DFT results

Crystal  Symmetry  System  measured  Theory  Remark  Result
Ti2TaB6  P-31m  neutral Ta-on-Ti antisite defect, 54-atom supercell, referenced to the pure elements  -  optB88-vdW  doubtful: it includes the strain energy of another functional's geometry  defect formation enthalpy ΔHf 1.3 eV
Zr3VNi8Ga4  Pm-3m  -  -  MGGAC  -  D(E) averaged from about 0.4 eV below to about 0.4 eV above EF 0.659 states/eV per atom
LaScZn4  F-43m  -  -  DFT (r2SCAN)  -  D(E) averaged from about 0.4 eV below to about 0.4 eV above EF 0.611 states/eV per atom
CuHgF5  C2/m  Ag replacing Hg, 1/4 substitution  -  vdW-DF2  -  net μ_spin per cell 0.953 μ_B; maximum spin magnetic moment on a single atom 0.790 μ_B
SrYAuSe2S  Pm  -  -  hybrid DFT (HSE06)  -  mean atomic volume 25 Å³/atom
LiCu3TiTe4  P-43m  -  a = 5.983 Å (single crystal, 293 K, single-crystal X-ray diffraction)  DFT (r2SCAN)  -  lattice parameter a 6.089 Å; density 5.561 g/cm3; mean nearest-neighbour distance 2.615 Å; mean bond length at the Ti site for 4-fold coordination 2.597 Å
Ba5Cr5O14  P-3m1  -  -  r2SCAN+rVV10  not the ground state  theoretical largest spacing between adjacent energy levels near the Fermi level 0.673 eV; theoretical E_LUMO − E_HOMO 0.097 eV
CaAgF3  R3c  -  -  HISS  -  theoretical Eg (direct) 5.381 eV